When TiNbCo2Sn2 in P-4m2 is calculated with PBEsol, the cell volume per atom is 17.0 Å^3/atom. We ran r²SCAN on CaMn3CoB in P6/mmm and found that its cell volume per atom is 14.6 Å^3/atom. When K6CuSi2O8 in P-1 is calculated with r²SCAN, the cell volume per atom is 16.9 Å^3/atom. When Fe2O3 in C2 is calculated with r2SCAN+U, the cell volume per atom is 11.0 Å^3/atom. Experiment gives Fe2O3 (R-3c) a volume of 10.06 Å³/atom (diffraction). We ran r²SCAN on CdRhO3 in R-3 and found that its cell volume per atom is 12.1 Å^3/atom. When Cd3GaSb3 in P-1 is calculated with r2SCAN+rVV10, the cell volume per atom is 29.9 Å^3/atom. When ErAgW2O8 in C2/m is calculated with HSE06, the cell volume per atom is 12.6 Å^3/atom. Experiment gives it a volume of 12.60 Å³/atom (diffraction). We ran LDA on SrPb3 in I4/mmm and found that its cell volume per atom is 29.3 Å^3/atom. In the lab, SrPb3 (P4/mmm) shows a volume of 30.84 Å³/atom (diffraction). We ran r²SCAN on CuFeSeS in C222 and found that its cell volume per atom is 20.5 Å^3/atom. When BiCoO3 in Pcca is calculated with r²SCAN, the cell volume per atom is 13.8 Å^3/atom. When MnWCl7 in P1 is calculated with r2SCAN+rVV10, the cell volume per atom is 24.6 Å^3/atom. When LaRh2Ga3 in P6/mmm is calculated with r²SCAN, the cell volume per atom is 17.8 Å^3/atom. When tetragonal Mg2TiO4 is calculated with PBE0, the cell volume per atom is 10.7 Å^3/atom. We ran vdW-DF-cx on KCaI3 in Cmcm and found that its cell volume per atom is 39.2 Å^3/atom. We ran PBE on AgY2MnO6 in P2_1/c and found that its cell volume per atom is 12.0 Å^3/atom. We ran r²SCAN on CaCN2 in R-3m and found that its cell volume per atom is 14.5 Å^3/atom. Measurements on it find a volume of 14.54 Å³/atom (diffraction). We ran r²SCAN on Li2MgPb in F-43m and found that its cell volume per atom is 20.2 Å^3/atom. When Li2MgPb (Fm-3m) is measured, the volume is 19.49 Å³/atom (diffraction). When Hf2Zr3Sn3 in P6_3/mcm is calculated with r²SCAN, the cell volume per atom is 22.4 Å^3/atom. When RbV2NS2 in P4/mmm is calculated with r2SCAN+rVV10, the cell volume per atom is 18.1 Å^3/atom. We ran PBE on MgCu4Sn-type NdMgNi4 and found that its cell volume per atom is 14.9 Å^3/atom. We ran r2SCAN+rVV10 on IrSeI in P6_3mc and found that its cell volume per atom is 24.7 Å^3/atom. We ran HSEsol on Tl2MgSiTe4 in I-42m and found that its cell volume per atom is 30.4 Å^3/atom. When RbHgNiF6 in F-43m is calculated with r2SCAN+U, the cell volume per atom is 15.8 Å^3/atom. When ScAlSi in I4/mmm is calculated with r²SCAN, the cell volume per atom is 17.2 Å^3/atom.